DFT results

PET-OMat-S (machine-learned potential) predicts that Ta10CoRh [I4/mmm] has a shear modulus (Hill average) of 51.43 GPa, a Young's modulus (Hill average) of 141.9 GPa, a highest zone-centre vibration of the computed cell of 179.5 cm⁻¹, an energy of mixing from Ta5Rh and Ta5Co in the P4/mmm structure of 4.733 meV/atom, a Poisson's ratio (Hill average) of 0.380 and a longitudinal speed of sound in a polycrystal of 4.098 km/s.
r²SCAN predicts that AlGa3N3As [Cm] has a mean distance from the As site to its 4 nearest neighbours of 2.284 Å.
r²SCAN predicts that Ba2H3Br [P-3m1] (on the lattice of Ba2H3I) has a computed smallest direct gap of 3.001 eV.
optB86b-vdW predicts that Mg2Cd3STe4 [No. 160] has a computed smallest direct gap of 0.427 eV.
HSE06 predicts that In2Au2MgCa [No. 164] has a volume of 23 Å³ per atom.
HSEsol predicts that CoB (cobalt monoboride) [No. 62] (-1.5% biaxial strain in the (010) plane) has a volume of 7 Å³ per atom. In experiments on unstrained CoB (Pnma), the volume is 7.86 Å³/atom (diffraction).
r²SCAN gives AlTi2Sb3 [No. 115] a density of states within about 0.2 eV of the Fermi level of 0.451 states/eV per atom, a Drude plasma energy (mean over directions) of 3.436 eV, a Drude plasma energy (in the basal plane) of 4.056 eV, a Drude plasma energy (along c) of 1.589 eV, a resistivity times mean free path, ρλ (mean over directions) of 20.61 10⁻¹⁶ Ω m² and a resistivity times mean free path, ρλ (in the basal plane) of 14.86 10⁻¹⁶ Ω m².
PBEsol gives Ta2Nb2AsN3 [Pmm2] a density of states within about 0.2 eV of the Fermi level of 0.119 states/eV per atom, a shear modulus (Hill average) of 182.6 GPa, a Young's modulus (Hill average) of 451.5 GPa, a Poisson's ratio (Hill average) of 0.236, a longitudinal speed of sound in a polycrystal of 6.837 km/s and a transverse speed of sound in a polycrystal of 4.017 km/s.
PBEsol+D3(BJ) gives Ga2Mg6Sr [No. 123] a computed band gap of 0.0 eV.
LDA predicts that BiScKCsTe4 [No. 10] (remark: doubtful: it includes the strain energy of another functional's geometry) has an energy of mixing from K2ScBiTe4 and Cs2ScBiTe4 in the P2/m structure of 1.575 meV/atom.
r²SCAN predicts that InAl2N3 [Imm2] (+3.6% biaxial strain in the (001) plane) has an energy relative to the unstrained cell of 21.17 meV/atom and a mean in-plane stress, positive in tension of 7.679 GPa.
PET-OMat-S (machine-learned potential) gives Rh2IrTi3 [No. 123] an energy of formation of -0.8 eV per atom.